Calculated properties

We ran r2SCAN on β-SbO2 and found that its bulk modulus is 103 GPa. In experiments on it, the bulk modulus is 105 GPa (powder, 296 K, synchrotron XRD in a diamond anvil cell). When LiF [P42/mnm] is calculated with r2SCAN, the net moment is 0.00 μB per atom. We ran r2SCAN on Cu6KAs3 [Cm] and found that its density is 5.70 g/cm³, its cohesive energy is 3.43 eV/atom and its states at Fermi level is 0.29 per eV per atom. We ran AFQMC on cohesion (against r²SCAN) on CuH [P63mc] and found that its correction by AFQMC to the cohesive energy is -0.07 eV per atom. We ran PBE on Ge3B4O8Te4 [I-4] and found that its net moment is 0.00 μB per atom. We ran r2SCAN on Fe3MnSbAs [P4mm] and found that its density is 7.43 g/cm³, its cohesive energy is 3.79 eV/atom and its states at Fermi level is 0.624 per eV per atom. We ran PBE0 on FeSbO4 [I41md] and found that its volume is 11.0 Å³ per atom. When ordered Ga0.5Al1.5Te3 [P1] is calculated with r²SCAN+rVV10, the volume is 31.8 Å³ per atom.